Within r2SCAN meta-GGA, NaAgNb<sub>2</sub>O<sub>6</sub> (space group Pmc2<sub>1</sub>) is found to have a mass per unit volume of 5.65 g/cm3, an energy above the convex hull of competing phases of 10 meV/atom and a cohesive energy of the solid of 5.79 eV/atom. a (111)-oriented beta-MgH<sub>2</sub> surface (space group Pa-3) was studied in r2SCAN meta-GGA, where its valence band maximum below the vacuum level equals 5.88 eV. In experiments on InS (Pnnm), the density is 5.18 g/cm³. InS (space group Pnnm) was studied in DFT (PBE), where its mass per unit volume equals 4.67 g/cm3, its energy above the convex hull of competing phases equals 21 meV/atom and its cohesive energy of the solid equals 3.20 eV/atom. Experimentally, LiGaO2 (Pna21) has a volume of 10.75 Å³/atom (diffraction). Within r2SCAN meta-GGA, LiGaO<sub>2</sub> (space group I-42d) is found to have an average volume per atom of 10.8 Å^3/atom. Within r²SCAN+rVV10, HfTe<sub>6</sub>Cl<sub>6</sub> (space group Pbcm) is found to have a static dielectric constant κ of 17.1. Rb2Sr(CO3)2 (space group R-3m) was studied in r2SCAN meta-GGA, where its optical permittivity ε<sub>opt</sub> equals 2.47, its frequency of the lowest-lying optical mode equals 68 cm^-1, its highest phonon frequency at Γ with the non-analytical term correction equals 1531 cm^-1 and its inverse effective dielectric constant (1/ε<sub>∞</sub> − 1/ε_0) equals 0.249. Within r²SCAN+rVV10, TaNbO<sub>2</sub>I<sub>4</sub> (space group Cm) is found to have a frequency of the lowest-lying optical mode of -63 cm^-1 and a highest phonon frequency at Γ with the non-analytical term correction of 715 cm^-1. Li2Al5H (space group I-4m2) was studied in r2SCAN meta-GGA, where its net magnetic moment μ equals 0.00 μ_B/atom.